{"compound": "BaLaScO4", "space_group": "I4mm", "method": "r2SCAN", "E_f [eV per atom]": -3.51}
{"compound": "ordered Ba0.5Ca0.5Ag", "space_group": "P4/mmm", "method": "r2SCAN", "E_f [eV per atom]": -0.25}
{"compound": "Ce2CoRu", "space_group": "Pmmn", "method": "r2SCAN", "E_f [eV per atom]": -0.35}
{"compound": "AgZnGa5", "space_group": "C2/c", "method": "r2SCAN", "E_f [eV per atom]": 0.12}
{"compound": "Ba2SrSnN", "space_group": "P4/mmm", "method": "r²SCAN+rVV10", "E_f [eV per atom]": -0.75}
{"compound": "C22H24Cl2Cu2F2N4O12", "space_group": "P-1", "method": "r²SCAN+rVV10", "E_f [eV per atom]": -0.24}
{"compound": "Ba6Sn2F", "space_group": "P21/c", "method": "r2SCAN", "E_f [eV per atom]": -1.12}
{"compound": "SrLaAuS3", "space_group": "P21/m", "method": "r²SCAN+rVV10", "E_f [eV per atom]": -1.80}
{"compound": "Li2CuP4O12", "space_group": "P-1", "method": "r2SCAN", "E_f [eV per atom]": -2.23}
{"compound": "Cu3MgNi4O12", "space_group": "Im-3", "method": "r²SCAN+U", "E_f [eV per atom]": -0.98}
{"compound": "HfNbAg2Ge4", "space_group": "P4mm", "method": "r2SCAN", "E_f [eV per atom]": -0.21}
{"compound": "Cs2FeGaS4", "space_group": "C2", "method": "r²SCAN+rVV10", "E_f [eV per atom]": -1.13}
{"compound": "Cu2SnS3", "space_group": "Fdd2", "method": "r2SCAN", "E_f [eV per atom]": -0.42, "lab value": "Cu2SnS3 (phase not stated): formation enthalpy = -263.79 kJ/mol (298 K, from measured reaction enthalpy plus reference data)"}
{"compound": "CuCoFeF6", "space_group": "P42nm", "method": "r²SCAN+U", "E_f [eV per atom]": -2.24}
{"compound": "LaCe3Se4", "space_group": "Cmmm", "method": "r²SCAN+rVV10", "E_f [eV per atom]": -2.17}
{"compound": "Ni4IrGa5", "space_group": "P4/mmm", "method": "r2SCAN", "E_f [eV per atom]": -0.37}
{"compound": "HfZrTiNi3PdAs4", "space_group": "Pm", "method": "r2SCAN", "E_f [eV per atom]": -0.81}
{"compound": "La5Cu4Zn", "space_group": "P4/mmm", "method": "r2SCAN", "E_f [eV per atom]": -0.15}
{"compound": "TlBiO2", "space_group": "C2/c", "method": "r²SCAN+rVV10", "E_f [eV per atom]": -1.08}
{"compound": "Cs3La(AsO4)2", "space_group": "P-3m1", "method": "r2SCAN", "E_f [eV per atom]": -2.20}
{"compound": "MnPd14In", "space_group": "P4/mmm", "method": "r2SCAN", "E_f [eV per atom]": -0.22}
{"compound": "KBa2USe5", "space_group": "Immm", "method": "r²SCAN+rVV10", "E_f [eV per atom]": -1.82}
{"compound": "Li3AgCl4", "space_group": "Pmn21", "method": "r2SCAN", "E_f [eV per atom]": -1.70}
{"compound": "spinel Yb2MnSe4", "method": "r²SCAN+rVV10", "E_f [eV per atom]": -1.58}
{"compound": "La6RhAg2C", "space_group": "P21/c", "method": "r2SCAN", "E_f [eV per atom]": -0.31}
{"compound": "Rb4Fe3F12", "space_group": "C2/m", "method": "r²SCAN+U", "E_f [eV per atom]": -2.86}
{"compound": "LaZn4", "space_group": "I4/mmm", "method": "r2SCAN", "E_f [eV per atom]": -0.37, "lab value": "LaZn4 (Cmcm): formation enthalpy = -162 kJ/mol (give or take 0.031, at 298 K, by solution calorimetry in tin)"}
{"compound": "Ca2NiAtO6", "space_group": "P21/c", "method": "r²SCAN+U", "E_f [eV per atom]": -1.81}
{"compound": "Cs2NaAsS4", "space_group": "C2/m", "method": "r²SCAN+rVV10", "E_f [eV per atom]": -1.04}
{"compound": "Yb3Co4Ge13", "space_group": "Pm-3n", "method": "r2SCAN", "E_f [eV per atom]": -0.27}
{"compound": "Hf5Fe4Zn", "space_group": "P4/mmm", "method": "r2SCAN", "E_f [eV per atom]": -0.16}
{"compound": "LaYAl2", "space_group": "Imm2", "method": "r2SCAN", "E_f [eV per atom]": -0.39}